- MnNi2As (space group P4/mmm): r²SCAN lattice constant a 3.681 Å, unit cell dimension c 7.205 Å, ρ 8.411 g/cc, average distance from each atom to its closest neighbor 2.573 Å
- In2Ga5P6Sb (space group R3m), +2.25% biaxial strain in the (0001) plane, other dimensions held: DFT-LDA calculated bandgap 0.00 eV
- rhombohedral PdCu (space group R-3m): PET-OMat-S (machine-learned potential) volume 13.7 A^3/atom; vs measured: PdCu (Pm-3m): volume 13.34 Å³/atom (diffraction)
- orthorhombic Fe3Se (space group Cmcm): r²SCAN total magnetic moment per atom 2.19 μ_B/atom
- trigonal CoNi2 (space group P-3m1): r²SCAN D(E) averaged from about 0.2 eV below to about 0.2 eV above E_F 1.017 states/eV per atom, mean magnitude of the group velocity on the Fermi surface 3.538 10⁵ m/s, degree of spin polarisation around E_F -74.16 %, maximum local spin moment 2.023 Bohr magnetons
- triclinic Co2Cu2In2BiSb (space group P1), P1 configuration, 67% heteroatomic pairs: r²SCAN+rVV10 (remark: doubtful: it includes the strain energy of another functional's geometry) energy relative to the Pm ordering -2.185 meV per atom
- orthorhombic Ti2MoWAg6Al6 (space group Fmmm): mBEEF D(E) averaged from about 0.4 eV below to about 0.4 eV above E_F 0.653 states/eV per atom
- orthorhombic InGaPSb (space group P222_1): HSE calculated smallest direct gap 0.496 eV
- ordered GeSe0.5Te0.5, nanosheet, uniaxially strained by +3% along a shortest lattice vector: MS0 average electron effective mass 0.11 m_0
- hexagonal CaAuSb (space group P6_3mc), ε_biax = +2.4% in the (10-10) plane: HSE D(E) averaged from about 0.2 eV below to about 0.2 eV above E_F 0.026 states/eV per atom
- cubic Xe (space group Fm-3m): rVV10 calculated bandgap 5.72 eV; vs measured: Xe (solid, Fm-3m): band gap 9.33 eV
- monoclinic Rb4IrS4 (space group C2/m): GGA-PBEsol (remark: not the ground state) ρ 3.934 g/cc, average distance from each atom to its closest neighbor 2.734 Å, lattice constant a 10.45 Å, lattice parameter b 7.644 Å, unit cell dimension c 7.112 Å, conventional-cell β 100.2 °